When an Ag atom occupying an Au lattice site in BaMg2Au2 in I4/mmm, #139 (1 in 10) is calculated with r2SCAN meta-GGA, the density of electronic states g(E) within roughly 0.4 eV on either side of the Fermi level is 0.481 states/eV per atom.
When the (11-20) Al2PAs surface in P-6m2, #187 (10.9 Å film) is calculated with GGA-PBEsol, the specific surface energy is 0.94 J m⁻².
When the neutral Se vacancy (site 3 of 3) in Hf2TaS3Se3 in P3m1, #156 (36-atom cell) is calculated with rVV10, the density of electronic states g(E) within roughly 0.4 eV on either side of the Fermi level is 0.415 states/eV per atom.
We ran r2SCAN+rVV10 on Co3NiSe8 in C2/m and found that its density of electronic states g(E) within roughly 0.4 eV on either side of the Fermi level is 0.514 states/eV per atom.
When the neutral Al vacancy (site 3 of 3) in SrAl12 in I4/mmm, #139 (52-atom cell) is calculated with DFT-LDA, the density of electronic states g(E) within roughly 0.4 eV on either side of the Fermi level is 0.426 states/eV per atom.
We ran HSE06 hybrid DFT on Mn substituting for Mg in MgScZr2C in P4/mmm (1 in 8) and found that its density of electronic states g(E) within roughly 0.4 eV on either side of the Fermi level is 0.410 states/eV per atom, its spin polarisation near the Fermi level is -2.80 %, its net spin magnetisation per cell is 3.799 Bohr magnetons and its largest local spin magnetic moment μ_spin is 4.679 Bohr magnetons.
We ran SevenNet-0 (machine-learned potential) on Bi2ScAlO6 in R3, #146 and found that its Voigt–Reuss–Hill shear modulus is 50.44 GPa, its VRH-averaged elastic modulus E is 130.0 GPa, its highest Γ-point phonon frequency of the simulation cell is 670.1 cm^-1, its excess enthalpy over a mechanical mixture of R3c BiAlO3 and R3c BiScO3 is 7.283 meV/atom, its Hill-averaged Poisson ratio is 0.288 and its isotropic aggregate V_P is 4.699 km s⁻¹.
When NiNbO4 in I4_1md, #109 is calculated with r2SCAN meta-GGA, the computed largest eigenvalue gap in the neighborhood of the Fermi level is 0.899 eV and the computed gap between the highest occupied and lowest unoccupied levels is 0.899 eV.
When the (110) Ag2CdSiSe2Te2 surface in Fmm2, #42 (15.1 Å film) is calculated with HSE06 hybrid DFT, the valence band maximum below the vacuum level is 5.75 eV.
When Tl2HgSnTe4 in I-42m, #121 is calculated with HSE06 hybrid DFT, the average volume per atom is 33.9 Å3/atom. Experiment gives it a volume of 31.54 Å³/atom (175 K, diffraction).
We ran SevenNet-0 (machine-learned potential) on TaNi2Au in Fmmm, #69 and found that its B_0 is 234 GPa.
When Y3ScRu6Ni2 in R3m is calculated with r2SCAN meta-GGA, the computed bandgap is 0.00 eV.